DFT results

GW (G0W0 from PBE) gives RbF (Fm-3m) (+1% uniaxial strain along [110]) a calculated direct band gap of 9.508 eV. In the lab, unstrained RbF (Fm-3m) shows a band gap of 10.3 eV.
PBEsol predicts that fluorite-type SiO$_2$ has a calculated direct band gap of 1.867 eV. Measurements on SiO2 (P42/mnm) find an optical gap of 8.75 eV (single crystal, 290 K, optical absorption threshold).